Computed values

Crystal, Symmetry, System, Functional, Mean atomic volume [Å3/atom], measured
stannite Cu2HgSnS4, -, -, r2SCAN meta-GGA, 21.3, -
monoclinic ordered Sc0.5In0.5N, Cm, -, GGA-PBE, 12.3, -
B1 neodymium monosulfide, -, -, CHGNet 0.3.0 (machine-learned potential), 23.8, volume 23.33 Å³/atom (diffraction)
tetragonal cobalt(II) fluoride, P42/mnm, -, GGA-PBE, 12.0, volume 11.68 Å³/atom (diffraction)
orthorhombic tungsten titanium oxide (WTiO4), Pmn21, at p = 4 GPa, r2SCAN meta-GGA, 10.7, -
tetragonal lead titanium nitride (PbTiN2), P4/nmm, ε_biax = -1.2% in the (100) plane, GGA-PBEsol, 13.9, -
LaCuHf2O6, P4/mmm, -, GGA-PBE, 13.8, -
tetragonal CoNiSn4 intermetallic, P4/mmm, -, GGA-PBEsol, 19.3, -
monoclinic ruthenium cobalt iridium silicide (RuCoIr2Si8), P2/m, -, GGA-PBE, 14.8, -
hcp indium, -, -, GGA-PBEsol, 25.8, In (I4/mmm): volume 25.49 Å³/atom (diffraction)
monoclinic ordered TiGe0.25Si1.75, C2, -, PET-MAD-S 1.6 (machine-learned potential), 14.1, -
hexagonal vanadium niobium nitride (VNb2N3), P-6m2, -, DFT-LDA, 9.8, -
rhombohedral ordered In0.75Ga0.25N, R3m, -, GGA-PBEsol, 14.5, -
MoSSe, P63mc, +2.25% biaxial strain in the (0001) plane, DFT-LDA, 18.7, -
orthorhombic MnFe2Ni3 intermetallic, Pmma, +0.75% [001] uniaxial strain, PET-OMat-S (machine-learned potential), 11.3, -
roquesite (copper indium sulfide), -, -0.75% [110] uniaxial strain, CHGNet 0.3.0 (machine-learned potential), 21.7, unstrained CuInS2 (I-42d): volume 21.20 Å³/atom (diffraction)
monoclinic WPtS2Se2, C2/m, at p = 3 GPa, rVV10, 20.1, -
MoPt2Si3, Pmc21, -, PET-OMat-S (machine-learned potential), 15.0, "volume 14.57 Å³/atom (293 K, diffraction)"
tetragonal lanthanum yttrium nickel oxide (LaYNi2O6), P4/mmm, -, PET-MAD-S 1.6 (machine-learned potential), 10.6, -
Co4InBi, P-6m2, -, GGA-PBE, 14.8, -
tetragonal Cu10Hg2Sb4S13, I-42m, ε_biax = -2% in the (001) plane, SevenNet-l3i5+D3(BJ) (machine-learned potential), 19.0, -
zinc-blende gallium phosphide, F-43m, -, r2SCAN meta-GGA, 20.6, volume 20.24 Å³/atom (diffraction)
K6CdCl8, Fm-3m, -, PET-MAD-S 1.6 (machine-learned potential), 32.2, -
LuScSi2O7, C2, +1.5% biaxial strain in the (001) plane, GGA-PBEsol, 12.0, -